Formula & Symmetry & Case & Theory & Remark & Result & experiment \\
\hline
tetragonal MnPd$_4$Au$_3$(1 1 6) slab & I4/mmm & - & r2SCAN & - & work function 4.98 eV & - \\
rhombohedral Ba$_6$PtCu & R$\bar{3}$ & - & r2SCAN & - & bulk modulus 12 GPa & - \\
hexagonal Hf$_6$NiBi$_2$ & P$\bar{6}$2m & - & r2SCAN & - & formation energy -0.31 eV/atom & - \\
cubic BaSrZrNbO$_6$ & F$\bar{4}$3m & - & r2SCAN & - & spin polarisation of the current, negative for the minority spin 0.00 %; lowest plasma frequency of any direction 3.46 eV; highest plasma frequency of any direction 3.46 eV; resistivity times mean free path 21.8 10⁻¹⁶ Ω m²; resistivity times mean free path, along the best axis 21.8 10⁻¹⁶ Ω m²; resistivity times mean free path, along the worst axis 21.8 10⁻¹⁶ Ω m² & - \\
monoclinic Fe$_3$Co$_7$ & C2/m & - & r2SCAN+rVV10 & - & net magnetic moment 2.19 μB/atom & - \\
orthorhombic HgGeTe & Imm2 & - & r2SCAN+rVV10 & - & net magnetic moment 0.00 μB/atom & - \\
tetragonal BaLa$_2$ZnO$_5$ & I4/mcm & - & G0W0 with spin-orbit coupling & - & calculated band gap 5.33 eV & optical gap 4.7 eV (roughly, from a Tauc plot for an indirect gap, at an unstated temperature, by diffuse reflectance, on a powder) \\
tetragonal ordered TiIn$_{0.8}$Al$_{0.2}$(1 0 5) slab & P4/mmm & - & r2SCAN & - & work function 4.22 eV & - \\
MnV2O5 & Cmcm & - & HSE06 & - & calculated band gap 3.50 eV & - \\
tetragonal ordered AlAs$_{0.5}$P$_{0.5}$ & P$\bar{4}$m2 & - & fully quasi-harmonic phonons in HSE06 (with r2SCAN's k-mesh correction) & - & mean linear thermal expansion at 300 K in the full quasi-harmonic approximation by HSE06 3.7 10⁻⁶/K & - \\
trigonal Zn$_2$Mn$_2$Nb$_2$O$_9$ & P$\bar{3}$c1 & - & r2SCAN & - & net magnetic moment 0.00 μB/atom & - \\
ε-TiO & - & - & phonons alone in r2SCAN, at 300 K & - & mean free path of electrons at 300 K in r2SCAN, with any correction for spin-orbit coupling 24.3 nm; phonon-limited resistivity at 300 K in r2SCAN, with any correction for spin-orbit coupling 24.83 μΩ cm & - \\
Mg2MnWO6 & R3 & - & r2SCAN+U & - & density 5.88 g/cm³; energy above competing phases 31 meV/atom & - \\
tetragonal CaCd$_2$BeO$_4$ & I$\bar{4}$2m & - & r2SCAN & - & volume 13.3 Å³/atom & - \\
tetragonal ordered CuGa$_{0.5}$Al$_{0.5}$S$_2$(1 0 0) slab & I$\bar{4}$ & - & r2SCAN & - & surface energy 0.99 J/m2 & - \\
Hg3BeS4 & I-42m & - & ensemble Monte Carlo (on r2SCAN's valleys corrected by HSE06) & - & fall of the electrons' velocity between the field of its maximum and twice that field 30 %; maximum drift velocity of electrons 1.99 10⁷ cm/s; field at which electrons reach 90% of their maximum velocity 37 kV/cm; electron mobility along the field by Monte Carlo 570 cm²/(V s); field at the electrons' peak velocity 48 kV/cm; mean energy of electrons at 100 kV/cm 0.998 eV & - \\
orthorhombic La$_5$Sn$_4$ & Cmce & - & r2SCAN & the magnetic order is undecided & net magnetic moment 0.09 μB/atom & - \\
Ni3S2 & R32 & - & r2SCAN & - & phonon-limited resistivity at 300 K 18.2 μΩ cm & - \\
trigonal SrAs$_2$O$_6$ & P$\bar{3}$1m & - & Boltzmann equation in r2SCAN & - & share of the lattice thermal conductivity that is tunnelling between modes at 300 K by the Boltzmann equation in r2SCAN 2.00 %; ratio of the lattice thermal conductivity in r2SCAN at 300 K in the best direction to that in the worst 2.41; lattice thermal conductivity in r2SCAN at 300 K in the worst direction 6.77 W/(m K); mean width of the phonons, as a share of their frequency, in r2SCAN at 300 K 1.0 %; mean lattice thermal conductivity at 300 K by the Boltzmann equation in r2SCAN 13.12 W/(m K) & - \\
orthorhombic ScVO$_3$ & Ibca & temperature: 300 & Boltzmann equation in PET-OMat, on a structure that the potential relaxed and DFT didn't & without scattering by spins & lattice thermal conductivity along b at 300 K by the Boltzmann equation in a learned potential 10.91 W/(m K); lattice thermal conductivity along c at 300 K by the Boltzmann equation in a learned potential 10.57 W/(m K) & - \\
orthorhombic TiNb$_3$C$_4$(2 0 1) slab & Cmmm & - & r2SCAN & - & work function 3.63 eV & - \\
jeppeite (K$_2$Ti$_6$O$_{13}$) & - & - & r2SCANh & - & formation energy -3.23 eV/atom & - \\
orthorhombic LiCaP & Pnma & - & Boltzmann equation in r2SCAN+U & - & share of the lattice thermal conductivity that is tunnelling between modes at 300 K by the Boltzmann equation in r2SCAN+U 4.00 %; ratio of the best direction's lattice thermal conductivity to the worst's at 300 K by the Boltzmann equation in r2SCAN+U 1.66; lattice thermal conductivity in its worst direction at 300 K by the Boltzmann equation in r2SCAN+U 3.48 W/(m K); mean width of the phonons, as a share of their frequency, at 300 K by the Boltzmann equation in r2SCAN+U 1.50 %; mean lattice thermal conductivity in r2SCAN+U at 300 K 4.69 W/(m K) & - \\
monoclinic La$_4$Ga$_2$Sn$_5$ & P2/m & - & isotropic Eliashberg theory in PBEsol & - & superconducting temperature by isotropic Eliashberg theory 0.0 K & - \\
tetragonal CdBeS$_2$ & I$\bar{4}$2d & - & DD-RSH-CAM with spin-orbit coupling & - & calculated band gap 4.05 eV & - \\
orthorhombic SrAg$_3$ & Pnma & - & r2SCAN & - & volume 23.6 Å³/atom & - \\
orthorhombic NaHgIn$_4$ & Cmmm & - & r2SCAN & - & bulk modulus 33 GPa & - \\
orthorhombic CdNpO$_4$ & Cmmm & - & HSE06 & - & calculated least direct gap 3.31 eV; calculated band gap with spin-orbit coupling 3.03 eV & - \\
orthorhombic GeSe & Cmcm & - & G0W0@r2SCAN & - & electrons' onset of fast impact ionisation by G0W0 3.7 eV; calculated band gap by G0W0, as the ionisation rates use it 0.81 eV; holes' onset of fast impact ionisation by G0W0 3.8 eV; lifetime of electrons 15 eV above the conduction bottom by G0W0 0.44 fs & GeSe (orthorhombic, Pnma): band gap 1.16 eV \\
tetragonal AgMg$_2$AlTe$_4$ & I$\bar{4}$2m & temperature: 300, carriers: holes, doping: 19 & strained cells' stresses (r2SCAN+rVV10) & - & longitudinal modulus, as AMSET was given it 63 GPa & - \\
orthorhombic La$_3$ZnO & Imma & - & linear response in PBEsol & - & electron-phonon coupling λ 0.48 & - \\
monoclinic Sc$_2$GaSi & P2$_1$/m & - & r2SCAN & - & formation energy -0.79 eV/atom & - \\